| formula | space group | system | method | remark | result | lab value |
|---|---|---|---|---|---|---|
| GePdRuSi | P2$_{1}$, #4 | - | BLYP | - | DOS within ~0.2 eV of E$_{F}$ 0.172 states/eV per atom | - |
| IrCo2Si6 | P-3m1 | at 5 GPa | rev-vdW-DF2 | - | DOS within ~0.2 eV of E$_{F}$ 0.335 states/eV per atom | - |
| S$_{2}$SeZn$_{3}$ | P3m1, #156 | biaxially strained by -4.5% in the (0001) plane | PBEsol | - | strain energy per atom 42.23 meV atom⁻¹; average in-plane stress (tensile positive) -7.509 GPa | - |
| nickel(II) bromide | R$\bar{3}$m, #166 | biaxially strained by +1.6% in the (0001) plane | r²SCAN+rVV10 | - | largest atomic spin magnetic moment 1.513 μB; strain energy per atom 3.911 meV atom⁻¹; average in-plane stress (tensile positive) 1.708 GPa | unstrained NiBr2 (R-3m): ordered moment 2 μB (for Ni) |
| Hf$_{4}$O$_{12}$SnZn$_{3}$ | Im$\bar{3}$, #204 | +1.6% [110] uniaxial strain | PBEsol | - | ρ 8.569 g/cm³; nearest-neighbor distance averaged over all atoms 2.080 Å; shortest bond length from O to its first coordination sphere 2.006 Å; first-shell O bond distance (max.) 2.084 Å; mean strain normal to the load axis -0.515 % | - |
| Ba3Ti2SnO9 | Cmmm | - | r2SCAN | - | lattice parameter a 5.708 Å; length of lattice vector b 17.12 Å; cell parameter along the c axis 4.049 Å; ρ 6.465 g/cm³; nearest-neighbor distance averaged over all atoms 2.154 Å; shortest bond length from Ba to its first coordination sphere 2.774 Å | - |
| Cu3Mn3BiSb2 | P3m1 | - | PBE | doubtful: it includes the strain energy of another functional's geometry | formation energy per atom 0.17 eV per atom | - |
| Au$_{3}$In | P$\bar{6}$m2, #187 | - | r2SCAN | doubtful: it includes the strain energy of another functional's geometry | structural energy difference relative to the P$\bar{3}$m1 form 19.44 meV atom⁻¹ | - |